Simulation summary

FeIr5 [Cmmm]
functional: r2SCAN
density: 20.22 g/cm^3
ΔE vs. competing phases: 22 meV per atom
cohesive energy per atom: 6.78 eV atom⁻¹
density of states at the Fermi level: 0.77 per eV per atom

HfTe4 [P4/mcc]
functional: r2SCAN
remark: without scattering by electrons; metallic, and in good metals electrons carry most of the heat; the lattice part leaves out scattering by electrons, so may be too high
Wiedemann–Franz estimate of κ_e at room temperature: 9.30 W/m·K
aa component of the lattice thermal conductivity tensor at room temperature (BTE with r2SCAN force constants): 2.45 W/m·K
b-axis κ_l at room temperature obtained by solving the BTE with the r²SCAN functional: 2.45 W/m·K
lattice thermal conductivity along [001] at room temperature obtained by solving the BTE with r2SCAN force constants: 4.01 W/m·K
mean κ_lat at room temperature with no phonon–isotope scattering (r2SCAN phonon BTE): 3.00 W/m·K
r2SCAN-BTE phonon thermal conductivity at room temperature, maximised over all directions: 4.01 W/m·K

LaPtGa3 [I-4m2]
functional: r2SCAN
width of the hyperbolic energy window: 0.00 eV
metric chroma (C*): 3
lightness index L*: 78
a* (CIE 1976 L*a*b*): -3
yellowness (b*): 1
lowest principal plasma energy: 4.89 eV

Fe5AlSi4 [P4/mmm]
functional: r2SCAN
width of the hyperbolic energy window: 0.00 eV
metric chroma (C*): 3
lightness index L*: 74
a* (CIE 1976 L*a*b*): -2
yellowness (b*): 2
lowest principal plasma energy: 3.35 eV

TmMn2O5 [Pbam]
functional: r2SCAN with the gap of HSE06, with independent particles
film extinction coefficient at 193 nm: 1.26
film n at 193 nm: 2.27

MgTiN2 [R-3m]
functional: r2SCAN
magnetic moment: 0.00 Bohr magnetons per atom

HfSiO4 [I41/amd]
functional: r2SCAN
shear modulus of elasticity: 114 GPa
modulus of elasticity: 296 GPa
experiment: Young's modulus = 297 GPa (powder, nanoindentation)

KSrNb2O6F [Imma]
functional: DD-r2SCANH with spin-orbit coupling
smallest vertical gap relative to the band gap E_g, both from DD-r2SCANH: 0.31 eV